Formula	Symmetry	Functional	Result	experiment
BaPt2SnBi	P21/m	r2SCAN	formation enthalpy -0.79 eV atom⁻¹	-
TiVC2	R-3m	r2SCAN	ρ 5.39 g/cc; cohesive energy (E_coh) 6.91 eV atom⁻¹; density of states at the Fermi level 0.40 per eV per atom	-
MgZrO3 (magnesium zirconate)	R3c	Boltzmann equation in r2SCAN	off-diagonal share of the lattice thermal conductivity at 300 K from r2SCAN Boltzmann transport 3.54 %; max-to-min anisotropy ratio of the phonon thermal conductivity at 300 K from r²SCAN BTE calculations 1.10; r2SCAN BTE phonon thermal conductivity κ_ph in the direction of poorest heat conduction at 300 K 10.27 W/(m·K); average frequency-normalised phonon broadening at 300 K at the r2SCAN level 1.5 %; BTE-calculated mean phonon thermal conductivity κ_ph at 300 K using the r²SCAN functional 10.60 W/(m·K)	-
Ca2Si5N8	Cc	DD-r2SCANH	theoretical electronic band gap 5.59 eV	optical gap 4.96 eV (roughly, at an unstated temperature, by diffuse reflection, on a powder)
GaTaO4 (gallium tantalate)	Pnc2	HSE06	average volume per atom 10.6 A^3/atom	-
Zr2Zn	I4/mmm	r2SCAN	ratio of the two largest principal plasma energies (smaller/larger) 1; flat-surface absorptance averaged over the solar spectrum 43 %; daylight transmittance at a film thickness of 10 nm 20 %; quasi-static Q_LSPR (−ε_1/ε_2) at 350 nm 0.17; optical reflectivity at a wavelength of 350 nm 48 %; ΔR between polarizations at 350 nm 3 points	-
Ga2AlTe3	C2/m	HSE06	magnetic moment 0.00 μ_B/atom	-
TiNb5C5	C2/m	anisotropic Eliashberg theory in PBEsol	T_c (aniso. Eliashberg) 0.9 K	-